Calculations on NpSi₂ (C2/c, no. 15) ((001) biaxial strain, ε = +1.5%) with HSE06 yield a DOS within ~0.4 eV of EF of 0.478 states/eV per atom.
Calculations on Cr₃Ir₇ (C2/m, no. 12) with r²SCAN yield a total magnetic moment per atom of 0.54 Bohr magnetons per atom.
With MS-B86bl, we obtain for Ni7GeAs2 (I4/mmm) a formation energy per atom of -0.27 eV per atom.
Calculations on Nb₅MnPt₄ (P4/mmm, no. 123) with PBEsol yield a formation energy per atom of -0.51 eV per atom.
Calculations on ordered In₄.₅Al₁.₅O (P3̄m1, no. 164) with PBEsol yield a V/N of 21.8 A^3/atom.
Calculations on Rb₂CsNbO₄ (I4̄2m, no. 121) (+3% [001]/[100] shear strain) with PBEsol yield a strain energy of 0.854 meV/atom and a shear stress of 0.372 GPa.
Calculations on V₄Ni₃Co (P4/mmm, no. 123) with PBEsol yield a DOS within ~0.2 eV of EF of 1.436 states/eV per atom.
With r²SCAN, we obtain for Ag2O3 (Fdd2) (remark: doubtful) a harmonic mean of the directional hole effective masses of 2.956 m0.
With PBEsol, we obtain for CaPbSn₂O₆ (P4/mmm, no. 123) an energy per atom referenced to the Pmm2 structure of 24.45 meV/atom.
With HSE06, we obtain for Ta₂MoSi₂C₅ (P3m1, no. 156) (P3m1 chemical order, 36% hetero-pairs) a computed band gap Eg of 0.00 eV.
Calculations on As₂S₂Se (R3m, no. 160) ((0001) biaxial strain, ε = +0.5%) with PBEsol+D3 yield a CBM effective mass of 0.18 m0.
Calculations on CdIn₄Se₇ (C2/c, no. 15) with r²SCAN yield an average distance from the In site to its 4 nearest neighbors of 2.604 Å.
With PET-MAD-S 1.6 (machine-learned potential), we obtain for TiWPt2Al4 (Pmm2) a V/N of 15.2 A^3/atom.
With HSE06, we obtain for Ni₃Ag₂In (C2, no. 5) a computed band gap Eg of 0.00 eV.
Calculations on NiAs-type MoN (P6₃/mmc, no. 194) with HSE06 yield a computed band gap Eg of 0.00 eV. In experiments on MoN (P63mc), the band gap is 0 eV (a metal, no gap).
Calculations on Ta2Re4W (C2/m) with PBEsol yield an elastic-constant Debye temperature TD of 369.0 K.